{"compound": "Ir₃Ca₂NaO₉", "space_group": "Cmcm, no. 63", "method": "r2SCAN", "remark": "the magnetic order is undecided", "magnetic moment [Bohr magnetons per atom]": 0.3}
{"compound": "ZrBaTe₃", "space_group": "Pnma, no. 62", "method": "r²SCAN+rVV10", "theoretical density [g/cm3]": 6.06, "formation energy ΔEcp relative to the most competing phases [meV/atom]": -2, "atomisation energy per atom [eV atom⁻¹]": 4.63}
{"compound": "Cs2AgMnF6", "space_group": "I4/mmm", "method": "r2SCAN", "computed minimum vertical gap between the valence and conduction bands [eV]": 1.08}
{"compound": "Hf₅Fe₂O₁₃", "space_group": "Cm, no. 8", "method": "PBE", "volume per atom [Å³ per atom]": 14}
{"compound": "LaTl₂F₅", "space_group": "P6₃/mmc, no. 194", "method": "PBE", "theoretical density [g/cm3]": 6.30, "formation energy ΔEcp relative to the most competing phases [meV/atom]": 45, "atomisation energy per atom [eV atom⁻¹]": 4.64}
{"compound": "NiMg₃Y₃Si₂", "space_group": "P6̄2m, no. 189", "method": "r2SCAN", "ΔEf [eV atom⁻¹]": -0.6}
{"compound": "Ba4Cd3O4S3", "space_group": "R3m", "method": "r2SCAN", "ΔEf [eV atom⁻¹]": -2.0}
{"compound": "half-Heusler PtMnSb", "method": "PBE", "site magnetic moment (max.) [Bohr magnetons]": 3.87, "net magnetization [T]": 0.78, "magnitude of the spin polarisation P at the Fermi energy [%]": 63, "energy change from FM to the most stable non-FM ordering [meV per magnetic atom]": 140, "observed": "ordered moment 4.02 μB (for Mn, the spin part alone, by x-ray magnetic circular dichroism), saturation magnetisation 0.691 T (bulk value, approximate)"}
{"compound": "Cr3O2F4", "space_group": "P21/c", "method": "r²SCAN+U", "computed minimum vertical gap between the valence and conduction bands [eV]": 0.72}
{"compound": "strontium iodide", "space_group": "R3̄m, no. 166", "method": "r²SCAN+rVV10", "volume per atom [Å³ per atom]": 45, "observed": "SrI2 (Pbca): volume 41.45 Å³/atom (diffraction)"}
{"compound": "LiInH4", "space_group": "I-4", "method": "r2SCAN", "ΔEf [eV atom⁻¹]": 0.0}
{"compound": "EuNaS₂", "space_group": "R3̄m, no. 166", "method": "r2SCAN", "theoretical density [g/cm3]": 4.17, "formation energy ΔEcp relative to the most competing phases [meV/atom]": 38, "atomisation energy per atom [eV atom⁻¹]": 4.09, "density of states at the Fermi energy [per eV per atom]": 0.63}
{"compound": "Y₂CBr", "space_group": "P6₃/mmc, no. 194", "method": "r2SCAN", "ΔEf [eV atom⁻¹]": -1.2}
{"compound": "AgLi₂AsSe₄", "space_group": "I4̄2m, no. 121", "method": "r2SCAN", "ΔEf [eV atom⁻¹]": -0.6}
{"compound": "NiNaCsP₂", "space_group": "Cmcm, no. 63", "method": "HSE06", "computed minimum vertical gap between the valence and conduction bands [eV]": 1.95}
{"compound": "Ca₂GeSiN₄", "space_group": "I4̄, no. 82", "system": "gap: G0W0, wavelength: 589, thickness: 500", "method": "an independent-particle absorption spectrum (r²SCAN, shifted to G0W0's gap)", "computed offset of the absorption edge above Eg [eV]": 0.07, "refractive index at a wavelength of 589 nm": 2.17, "Δn at 589 nm": 0.052}
{"compound": "LaF3", "space_group": "P63/mmc", "method": "r2SCAN", "computed minimum vertical gap between the valence and conduction bands [eV]": 6.84, "observed": "LaF3 (P-3c1): band gap 10.0 eV (approximate value)"}
{"compound": "SiHS", "space_group": "R3", "method": "HSE06", "computed minimum vertical gap between the valence and conduction bands [eV]": 3.28}
{"compound": "NbMnO₄", "space_group": "I4₁md, no. 109", "method": "a test of r²SCAN's magnetic order (no splitting calculated)", "average altermagnetic spin splitting (HSE06) [eV]": 0.000}
{"compound": "NaKO", "space_group": "P4̄3m, no. 215", "method": "r2SCAN", "volume per atom [Å³ per atom]": 18}
{"compound": "VLi₂Cl₄", "space_group": "Imma, no. 74", "method": "PBE", "magnetic moment [Bohr magnetons per atom]": 0.0}
{"compound": "ZnBeC₂O₆", "space_group": "I4̄2d, no. 122", "method": "HSE06", "ΔEf [eV atom⁻¹]": -1.6}
{"compound": "GaIrY", "space_group": "P6̄2m, no. 189", "method": "r2SCAN", "theoretical density [g/cm3]": 10.21, "formation energy ΔEcp relative to the most competing phases [meV/atom]": 35, "atomisation energy per atom [eV atom⁻¹]": 5.60, "density of states at the Fermi energy [per eV per atom]": 0.61}
{"compound": "Ba3MnRu2O9", "space_group": "P-3m1", "method": "r²SCAN+U", "volume per atom [Å³ per atom]": 13}